Calculations on CoTe (space group Cmcm, orthorhombic) with GGA-PBE yield a DOS near E_F (about ±0.4 eV) of 0.831 states/eV per atom.
With PBE+D3(BJ), we obtain for Mo3VS8 (space group P-6m2, hexagonal) (-1.5% isotropic strain within the (0001) plane) a DOS near E_F (about ±0.4 eV) of 0.170 states/eV per atom, a spin polarisation near the Fermi level of -16.75 %, a maximum site-projected spin moment of 0.657 μB, a strain energy of 6.879 meV per atom and an avg. in-plane stress (+ = tension) of -4.247 GPa.
With r²SCAN, we obtain for RbOs2S6 (space group Fd-3m, cubic) a DOS near E_F (about ±0.4 eV) of 0.883 states/eV per atom.
Calculations on ZrMoSe5 (space group Pm) (at 2.5 GPa) with LDA (remark: doubtful: the cells may differ in a second way, such as a distortion that only some of them made, so their differences needn't come from the stated change) yield a DOS near E_F (about ±0.4 eV) of 0.484 states/eV per atom.
Calculations on Nb2CN (space group I4/mmm, tetragonal) with PW91 yield a DOS near E_F (about ±0.4 eV) of 0.458 states/eV per atom.
Calculations on TaWC2 (space group C2/m, monoclinic) with LDA yield a DOS near E_F (about ±0.4 eV) of 0.391 states/eV per atom.
With LDA, we obtain for TaMo5N6 (space group C2/m, monoclinic) a DOS near E_F (about ±0.4 eV) of 0.409 states/eV per atom.
Calculations on Li6CoMnN4 (space group I222) with AM05 (remark: doubtful) yield a DOS near E_F (about ±0.4 eV) of 0.396 states/eV per atom.
With r²SCAN, we obtain for ordered W0.5Mo0.5N (space group P3m1, trigonal) (-1% isotropic strain within the (0001) plane) a DOS near E_F (about ±0.4 eV) of 0.381 states/eV per atom.
Calculations on Cu2FeSSe2 (space group P3m1) with GGA-PBEsol yield a DOS near E_F (about ±0.4 eV) of 0.504 states/eV per atom, a spin polarisation near the Fermi level of -12.79 % and a maximum site-projected spin moment of 2.572 μB.
Calculations on Fe3CoPt4Ni4 (space group Pmm2, orthorhombic) with GGA-PBE yield a DOS near E_F (about ±0.4 eV) of 0.928 states/eV per atom, a spin polarisation near the Fermi level of -52.76 % and a maximum site-projected spin moment of 3.078 μB.
With WC, we obtain for ordered W0.75Mo0.25Si2 (space group C2/m, monoclinic) a DOS near E_F (about ±0.4 eV) of 0.126 states/eV per atom.
Calculations on Ta8C3N5 (space group Pmm2) (Pmm2 order with 46% unlike pairs) with GGA-PBE yield a DOS near E_F (about ±0.4 eV) of 0.361 states/eV per atom and a total energy minus that of the Pmmm configuration in which 58% of pairs are unlike of 10.14 meV per atom.
With GGA-PBEsol, we obtain for Mn3AgN (space group P-4m2, tetragonal) a DOS near E_F (about ±0.4 eV) of 0.800 states/eV per atom and a maximum site-projected spin moment of 3.165 μB. In the lab, Mn3AgN (Pm-3m) shows an ordered moment of 3.1 μB (for Mn, at 4.2 K).
Calculations on ZrMoSn2S4Se4 (space group P3m1, trigonal) with LDA yield a DOS near E_F (about ±0.4 eV) of 0.408 states/eV per atom.
Calculations on HfZr5C3N3 (space group Cm, monoclinic) with WC yield a DOS near E_F (about ±0.4 eV) of 0.239 states/eV per atom.
Calculations on ordered Zr0.25Ti0.75Se2 (space group P-4m2, tetragonal) with MS2 yield a DOS near E_F (about ±0.4 eV) of 0.321 states/eV per atom.
With GGA-PBE, we obtain for Ru2Co2Cu3Al7 (space group P4mm, tetragonal) (+2.4% isotropic strain within the (001) plane) a DOS near E_F (about ±0.4 eV) of 0.440 states/eV per atom, a spin polarisation near the Fermi level of 0.07 %, a maximum site-projected spin moment of 0.406 μB, a strain energy of 7.219 meV per atom and an avg. in-plane stress (+ = tension) of 3.627 GPa.
Calculations on Pb3HfNb2O9 (space group Cmmm) (+1% biaxial strain in the (001) plane) with r²SCAN yield a DOS near E_F (about ±0.4 eV) of 0.307 states/eV per atom, a strain energy of 2.954 meV per atom and an avg. in-plane stress (+ = tension) of 3.572 GPa.
Calculations on Sb (space group Im-3m, cubic) with r²SCAN yield a DOS near E_F (about ±0.4 eV) of 0.596 states/eV per atom and an energy relative to the Pm-3m phase of 271.3 meV per atom.
Calculations on MgNi2O4 (space group Fddd, orthorhombic) with GGA-PBE (remark: not the ground state) yield a DOS near E_F (about ±0.4 eV) of 0.432 states/eV per atom and a maximum site-projected spin moment of 0.739 μB.
Calculations on TaNbV2N4 (space group Pm, monoclinic) (+1.5% strain along the [100] axis, no transverse cell relaxation) with GGA-PBE yield a DOS near E_F (about ±0.4 eV) of 0.172 states/eV per atom, a strain energy of 4.162 meV per atom and a uniaxial stress (+ tensile, − compressive) of 9.194 GPa.
With rSCAN, we obtain for Nb2WVS8 (space group P3m1, trigonal) a DOS near E_F (about ±0.4 eV) of 0.399 states/eV per atom, a spin polarisation near the Fermi level of -0.57 % and a maximum site-projected spin moment of 1.036 μB.
With WC, we obtain for LaIn6 (space group P4/nbm) (+3% uniaxial strain along [100], other dimensions held) a DOS near E_F (about ±0.4 eV) of 0.291 states/eV per atom.
With GGA-PBE, we obtain for NbWMo2Ge8 (space group Pmmm, orthorhombic) (+2% uniaxial strain parallel to [100]) a DOS near E_F (about ±0.4 eV) of 0.314 states/eV per atom, a strain energy of 3.871 meV per atom and a uniaxial stress (+ tensile, − compressive) of 3.995 GPa.
Calculations on Pt3NiSi4 (space group P2_1/m, monoclinic) (under +2.4% shear between [100] and [010]) with GGA-PBEsol yield a DOS near E_F (about ±0.4 eV) of 0.264 states/eV per atom, a strain energy of 1.947 meV per atom and a σ_shear of 1.860 GPa.
With r²SCAN, we obtain for CaInCo2Al8 (space group Cmmm) a DOS near E_F (about ±0.4 eV) of 0.222 states/eV per atom.
With LDA, we obtain for LiV2O4 spinel (-4.5% strain along the [001] axis, no transverse cell relaxation) a DOS near E_F (about ±0.4 eV) of 0.638 states/eV per atom, a spin polarisation near the Fermi level of 47.61 % and a maximum site-projected spin moment of 0.864 μB.
Calculations on TiV2NbO8 (space group Cmm2) (+3% shear strain between [001] and [100]) with r2SCAN+rVV10 yield a DOS near E_F (about ±0.4 eV) of 0.280 states/eV per atom, a spin polarisation near the Fermi level of 99.71 % and a maximum site-projected spin moment of 1.506 μB.
With rSCAN, we obtain for IrRu (space group R-3m) a DOS near E_F (about ±0.4 eV) of 0.879 states/eV per atom.
With WC, we obtain for Hf5ZrN6 (space group P-62m, hexagonal) (+2.25% uniaxial strain parallel to [0001]) a DOS near E_F (about ±0.4 eV) of 0.293 states/eV per atom.
With GGA-PBEsol, we obtain for Hf3Zr3Al6C10 (space group P-3m1, trigonal) a DOS near E_F (about ±0.4 eV) of 0.090 states/eV per atom.